Crystal, Space group, System, Functional, Volume [Å³/atom], observed
Zr0.233Ta0.767C, "Fm-3m, No. 225", random substitutional alloy, DFT-r2SCAN, 11.5, -
rhombohedral C3S, "R3m, No. 160", -, DFT-r2SCAN, 13.4, volume 13.10 Å³/atom (diffraction)